Computed values

DFT (PBEsol) gives FeGe2 [No. 136] an enthalpy of formation of -0.11 eV per atom.
PBEsol+DMFT predicts that FeC6Ge2N6 [P-3] (at 1 GPa) has a largest lasting magnetic moment of any d shell in the paramagnetic regime of 0.046 Bohr magnetons and a max. instantaneous d moment of 1.440 Bohr magnetons.
DFT (PBEsol) predicts that MnBi2S4 [No. 12] (spins alternating (001) planes) has a V/N of 22.5 Å3/atom.
GFN1-xTB (tight binding) predicts that TaWMo2S8 [No. 8] (-2.4% biaxial strain in the (100) plane) has a calculated electronic band gap of 0.00 eV.
DFT (PBEsol) gives CuVAl [No. 107] a V/N of 13.0 Å3/atom.
DFT (PBEsol) predicts that NiPd5In4 [No. 12] (on the lattice of NiAu5In4) (remark: doubtful) has a DOS near EF (about ±0.2 eV) of 0.455 states/eV per atom.
DFT (PBEsol) gives Co2RhNi2Al5 [No. 38] (+1% biaxial strain in the (010) plane, other dimensions held) (remark: doubtful: the k-mesh, or the interpolation on it, may be too coarse) a DOS near EF (about ±0.2 eV) of 0.544 states/eV per atom.
PBE0 gives AuTlCl4 [No. 12] a calculated lowest direct band-gap energy E_dir of 3.242 eV.
DFT (PBEsol) predicts that CsH [Pm-3m] (+3% biaxial strain in the (111) plane) has a lowest zone-center optical phonon frequency (negative if imaginary) of 281.7 cm-1, an average high-frequency dielectric constant of 3.845, a static refractive index n(0) averaged over directions of 1.961 and a birefringence (ne − no) of -0.005. Experimentally, unstrained CsH (Fm-3m) has a refractive index of 1.28 (at 589 nm).
MS-PBEl gives B4N2PAs [No. 156] an enthalpy of formation of -0.02 eV per atom.
DFT (PBEsol) predicts that Zr2CrWTa4C8 [No. 2] (-3% biaxial strain in the (001) plane) has a V/N of 10.6 Å3/atom.
DFT (PBEsol) predicts that KLaNb2O6 [No. 121] has a DOS near EF (about ±0.2 eV) of 0.278 states/eV per atom.
rMS-RPBEl predicts that CsCl-type PdAl (+0.5% uniaxial strain along [111]) has a DOS near EF (about ±0.2 eV) of 0.313 states/eV per atom, a Fermi-surface average of vF of 10.56 10⁵ m/s, a strain energy of 0.241 meV/atom and an applied uniaxial stress (σ > 0 for tension) of 1.133 GPa.
GAM predicts that Mg3AsCl3 [Pm] has an electron band mass of 0.31 m0.
DFT (r2SCAN) predicts that LaYRh2In4 [C2/m] has a V/N of 22.5 Å3/atom.
MS-PBEl gives CrB [No. 63] a V/N of 8.2 Å3/atom. Measurements on CrB (Cmcm) find a volume of 8.50 Å³/atom (diffraction).
GFN1-xTB (tight binding) gives Pb7SSe4Te2 [No. 166] (+1.6% uniaxial strain along [11-20]) a strain energy of 1.325 meV/atom and an applied uniaxial stress (σ > 0 for tension) of 1.009 GPa.
hybrid DFT (HSE06) predicts that cotunnite-type SnCl2 [No. 62] has a calculated electronic band gap of 3.47 eV. In the lab, it shows a band gap of 3.9 eV (300 K, diffuse reflectance).
r2SCAN+D3(BJ) predicts that Mo3ReS6Te2 [No. 8] has a calculated electronic band gap of 0.00 eV.
DFT (LDA) predicts that COSe [No. 160] (+4.5% biaxial strain in the (10-10) plane) has a strain energy of 5.612 meV/atom and a mean biaxial stress (tension positive) of 0.963 GPa.
PET-OMat-S (machine-learned potential) predicts that Rb2TiWN4 [I-4] (+2% biaxial strain in the (001) plane) has a V/N of 19.6 Å3/atom.
r2SCAN+rVV10 gives Lu4Sc2IrO12 [No. 1] a magnetization M of 0.16 μ_B/atom.
CHGNet 0.3.0 (machine-learned potential) gives K4HgP2 [No. 166] (-0.5% biaxial strain in the (11-20) plane) a strain energy of 0.121 meV/atom and a mean biaxial stress (tension positive) of -0.113 GPa.
PET-OMAD-S (machine-learned potential) gives hcp Ru [No. 194] a V/N of 13.3 Å3/atom. As measured, Ru (P63/mmc) has a volume of 13.57 Å³/atom (diffraction).